Calculations on a neutral hydrogen interstitial defect in Ge2SiC3 in Cm (simulation box of 36 atoms) with SCAN yield a calculated widest DOS gap near the Fermi level EF of 0.546 eV and a calculated E_gap (HOMO-LUMO) of 0.000 eV.
Calculations on a neutral As vacancy in Ga3AsN2 in Cmc21 (36-atom cell) with DFT-PBEsol yield a calculated widest DOS gap near the Fermi level EF of 1.067 eV and a calculated E_gap (HOMO-LUMO) of 0.000 eV.
Calculations on In6Ga2PAs7 in Pm with PBE0 yield a calculated widest DOS gap near the Fermi level EF of 1.148 eV and a calculated E_gap (HOMO-LUMO) of 1.148 eV.
Calculations on a neutral silicon vacancy in SiO2 in I4/mcm (simulation box of 24 atoms) with r²SCAN+rVV10 yield a calculated widest DOS gap near the Fermi level EF of 4.307 eV and a calculated E_gap (HOMO-LUMO) of 0.323 eV. As measured, undoped SiO2 (quartz, P3121) has a band gap of 9.0 eV (approximate).
Calculations on tin-site aluminum in 2H-SnS2 (-1.2% biaxial strain in the (0001) plane, 1/9 doping) with DFT-PBE yield a calculated widest DOS gap near the Fermi level EF of 1.057 eV and a calculated E_gap (HOMO-LUMO) of 0.000 eV. In the lab, undoped SnS2 (P-3m1) shows a band gap of 2.14 eV (300 K, optical absorption).
With vdW-DF-cx, we obtain for In2PSb in P3m1 a calculated widest DOS gap near the Fermi level EF of 0.350 eV and a calculated E_gap (HOMO-LUMO) of 0.000 eV.
Calculations on WMoO6 in P4mm with DFT-PBE yield a calculated widest DOS gap near the Fermi level EF of 0.211 eV and a calculated E_gap (HOMO-LUMO) of 0.211 eV.
Calculations on Ge3Si3N8 in Pm with HSEsol yield a calculated widest DOS gap near the Fermi level EF of 4.678 eV and a calculated E_gap (HOMO-LUMO) of 4.678 eV.
With DFT-r2SCAN, we obtain for neutral antisite yttrium on the scandium sublattice in Y2Sc2InN5 in C2/m (simulation box of 30 atoms) a calculated widest DOS gap near the Fermi level EF of 1.151 eV and a calculated E_gap (HOMO-LUMO) of 1.151 eV.
With HSE06@PBE, we obtain for MoWSe4 in P-6m2 a calculated widest DOS gap near the Fermi level EF of 1.361 eV and a calculated E_gap (HOMO-LUMO) of 1.361 eV. Measurements on Mo0.5W0.5Se2 (monolayer, P63/mmc) find an optical gap of 1.57 eV (monolayer, 300 K, photoluminescence).
With HSE06@PBE, we obtain for a neutral oxygen vacancy in NaTlO2 in R-3m (simulation box of 28 atoms) a calculated widest DOS gap near the Fermi level EF of 1.050 eV and a calculated E_gap (HOMO-LUMO) of 1.050 eV.
Calculations on SiGe3 in P-4m2 with optB88-vdW yield a calculated widest DOS gap near the Fermi level EF of 0.317 eV and a calculated E_gap (HOMO-LUMO) of 0.317 eV.